Computed values

Crystal, Space group, System, Functional, Remark, Result, expt.
cubic SnTiCaPbO6, #216, -, MACE-MPA-0 (machine-learned potential), -, heat of formation -2.36 eV/atom, -
tetragonal Si3C, #115, "(001) plane strained biaxially by +3.6%, remaining dimensions unchanged", DFT-r2SCAN, -, min. optical phonon freq. at Γ (imag. as negative) 212.7 cm-1, -
cubic perovskite SnPbO3, #221, Pm-3m starting model, DFT (LDA), -, heat of formation -1.68 eV/atom, -
MnSnSe3, R3, +1% uniaxial strain along [0001], DFT-PBE, -, average volume per atom 25.0 A^3/atom, -
cubic W4K3O12, #229, "ε_[001] = +2%, uniaxial", DFT-PBEsol, -, average volume per atom 12.5 A^3/atom, -
hexagonal CrMo2N3, #187, -, DFT-PBEsol, -, DOS near E_F (about ±0.2 eV) 0.624 states/eV per atom, -
tetragonal Ag2K3Rb3O2, #115, -, SevenNet-0 (machine-learned potential), -, heat of formation -0.58 eV/atom, -
In3AlGa2N6, P31m, +3% uniaxial strain along [0001], DFT-PBEsol, -, CBM effective mass 0.07 m₀, -
hexagonal MoW3S8, #187, -, DFT-PBEsol, -, computed bandgap energy 0.82 eV, "Mo0.25W0.75S2 (alloy, P63/mmc): band gap = 2.27 eV (1 layer, 300 K, scanning tunnelling spectroscopy)"
trigonal PbSi2C2Sn, #156, biaxially strained by -0.75% in the (0001) plane, rev-vdW-DF2, -, average volume per atom 16.6 A^3/atom, -
monoclinic Ta2SnMnO8, #12, moments aligned ferromagnetically, DFT-PBEsol, -, net magnetization 0.42 Bohr magnetons per atom, -
Fe, I4/mmm, -2% biaxial strain in the (100) plane, DFT-PBE, -, net magnetization 0.00 Bohr magnetons per atom, "Fe (bct, I4/mmm): saturation moment per atom = 2.2 μB (40 K, 0.8 nm film on MgO(001), Au capped, polarised neutron reflection)"
tetragonal Pb2SSe, #123, -, HSE06@PBE, -, computed bandgap energy 0.47 eV, "PbS0.5Se0.5 (alloy, Fm-3m): band gap = 0.33 eV (300 K)"
hexagonal Al9Cr3Si, #194, -, DFT-PBE, -, maximum local spin moment 0.000 μB, -
orthorhombic GaNiCa2Ge2, #58, -, DFT-PBE, -, heat of formation -0.46 eV/atom, -
monoclinic NiCo2Li3O6, #12, -, DFT-PBEsol, -, DOS near E_F (about ±0.4 eV) 0.432 states/eV per atom; spin polarization P close to the Fermi level 39.01 %; maximum local spin moment 0.822 μB, -
cubic WNiSr2O6, #225, using the Ba2NiWO6 cell parameters, DFT-r2SCAN, -, net magnetization 0.20 Bohr magnetons per atom, -
GeAsSe, -, sheet, DFT-PBEsol, -, electron affinity (EA) 3.78 eV, -
monoclinic RbGeBrI2, #8, -, MACE-MPA-0 (machine-learned potential), -, compression modulus 11 GPa, -
KLaHfSnO6, P4mm, +2.4% biaxial strain in the (001) plane, DFT-PBEsol, -, strain energy E_s 14.63 meV/atom; average in-plane stress (tensile positive) 7.253 GPa, -
trigonal CuPtCo, #156, biaxially strained by -1.6% in the (0001) plane, MACE-MPA-0 (machine-learned potential), -, strain energy E_s 8.542 meV/atom; average in-plane stress (tensile positive) -6.717 GPa, -
hexagonal ScN, #194, "[0001], [1-100] shear strain component = +2.25%", vdW-DF-cx, -, computed minimum vertical band gap 1.098 eV, "unstrained ScN (rock-salt, Fm-3m): smallest direct gap = 2.1 eV"
orthorhombic TiZr2HfO8, #21, "ε_[100] = -3%, uniaxial", revTPSS, doubtful, hole conductivity effective mass (directional harmonic mean) 3.201 m₀, -
orthorhombic NbYSi2, #31, -, DFT-PBE, -, average volume per atom 18.2 A^3/atom, -